{"formula": "Cd5ZnS5Te", "sg": "P3m1", "xc": "MACE-MPA-0 (machine-learned potential)", "ΔE_f [eV per atom]": -0.60}
{"formula": "TiIrGa5", "sg": "P4/mmm", "xc": "LDA", "remark": "doubtful: it includes the strain energy of another functional's geometry", "ΔE_f [eV per atom]": -0.40}
{"formula": "yttrium monosulfide", "sg": "F-43m", "xc": "r2SCAN", "ΔE_f [eV per atom]": -1.85}
{"formula": "Pd4FeNi4", "sg": "I4/mmm", "xc": "SevenNet-0 (machine-learned potential)", "ΔE_f [eV per atom]": 0.05}
{"formula": "SnSi3S8", "sg": "C2", "xc": "PBEsol", "ΔE_f [eV per atom]": -0.58}
{"formula": "Zr2MnFeIr2Al2", "sg": "P-4m2", "xc": "SCAN+rVV10", "remark": "doubtful: it includes the strain energy of another functional's geometry", "ΔE_f [eV per atom]": -0.75}
{"formula": "Zr3TiPd12", "sg": "P-3m1", "xc": "SevenNet-0 (machine-learned potential)", "ΔE_f [eV per atom]": -0.76}
{"formula": "Hf2SiGe3", "sg": "C2", "xc": "PBEsol", "ΔE_f [eV per atom]": -0.55}
{"formula": "Cs2Ba2PAs", "sg": "P4mm", "xc": "HSE06", "ΔE_f [eV per atom]": -0.81}
{"formula": "Fr2CuBr5", "sg": "P4/mmm", "xc": "r2SCAN", "ΔE_f [eV per atom]": -1.25}
{"formula": "Cr6SnP", "sg": "Pm-3", "xc": "r2SCAN", "ΔE_f [eV per atom]": 0.20}
{"formula": "laitakarite (Bi4Se3)", "sg": "R-3m", "xc": "r2SCAN", "ΔE_f [eV per atom]": -0.30}
{"formula": "CsRbSnI6", "sg": "P4/nmm", "xc": "AM05", "remark": "doubtful: it includes the strain energy of another functional's geometry", "ΔE_f [eV per atom]": -0.97}
{"formula": "Ni2AuCuSn4", "sg": "P-31m", "xc": "r2SCAN", "ΔE_f [eV per atom]": -0.15}
{"formula": "V4TaIr5", "sg": "P4/mmm", "xc": "TM", "remark": "doubtful: it includes the strain energy of another functional's geometry", "ΔE_f [eV per atom]": -0.50}
{"formula": "sulfur dioxide", "sg": "P2_1", "xc": "RPA@r²SCAN", "ΔE_f [eV per atom]": -1.09}
{"formula": "LaLuO3", "sg": "Imma", "xc": "PBEsol", "ΔE_f [eV per atom]": -3.55}
{"formula": "Mo3TaSe4Te4", "sg": "Pm", "xc": "rMS-RPBEl", "remark": "doubtful: it includes the strain energy of another functional's geometry", "ΔE_f [eV per atom]": -0.44}
{"formula": "In5C3N", "sg": "P6_3mc", "xc": "SevenNet-0 (machine-learned potential)", "ΔE_f [eV per atom]": 0.74}
{"formula": "AlInPSb", "sg": "Pm", "xc": "PBEsol+D3(BJ)", "remark": "doubtful: it includes the strain energy of another functional's geometry", "ΔE_f [eV per atom]": -0.12}
{"formula": "Sr2Pd4As3Bi", "sg": "P-4m2", "xc": "r2SCAN", "ΔE_f [eV per atom]": -0.76}
{"formula": "Ti2STe3", "sg": "Pm", "xc": "r²SCAN+rVV10", "ΔE_f [eV per atom]": -1.02}
{"formula": "Co2PdPtNi5", "sg": "P-1", "case": "P-1 order with 100% unlike pairs", "xc": "HSE06", "remark": "doubtful: it includes the strain energy of another functional's geometry", "ΔE_f [eV per atom]": -0.21}
{"formula": "RbFeGaF6", "sg": "P312", "xc": "r2SCAN", "ΔE_f [eV per atom]": -2.79}
{"formula": "Hg4PbSe2Te3", "sg": "R3m", "xc": "HSE06", "remark": "doubtful: it includes the strain energy of another functional's geometry", "ΔE_f [eV per atom]": -0.29}
{"formula": "CdLi2SiTe4", "sg": "I-42m", "xc": "HSE06", "remark": "doubtful: it includes the strain energy of another functional's geometry", "ΔE_f [eV per atom]": -0.63}
{"formula": "BaLaTi2O5", "sg": "P4/mmm", "xc": "WC", "remark": "doubtful: it includes the strain energy of another functional's geometry", "ΔE_f [eV per atom]": -3.23}
{"formula": "Ge2Sn2STe3", "sg": "P4/mmm", "xc": "WC", "ΔE_f [eV per atom]": -0.21}
{"formula": "MoCo3", "sg": "P4/mmm", "xc": "PBEsol", "ΔE_f [eV per atom]": 0.06, "experiment": "MoCo3 (P63/mmc): formation enthalpy -21.2 kJ/mol (298 K, solid-electrolyte emf data)"}
{"formula": "Co3Pt2Ni3", "sg": "R3m", "xc": "r2SCAN", "ΔE_f [eV per atom]": 0.01}
{"formula": "Ba2RuAu", "sg": "R3m", "xc": "LDA", "remark": "doubtful: it includes the strain energy of another functional's geometry", "ΔE_f [eV per atom]": 0.06}
{"formula": "Tl2Ni3Se4", "sg": "Fmmm", "xc": "LDA", "remark": "doubtful: it includes the strain energy of another functional's geometry", "ΔE_f [eV per atom]": -0.28}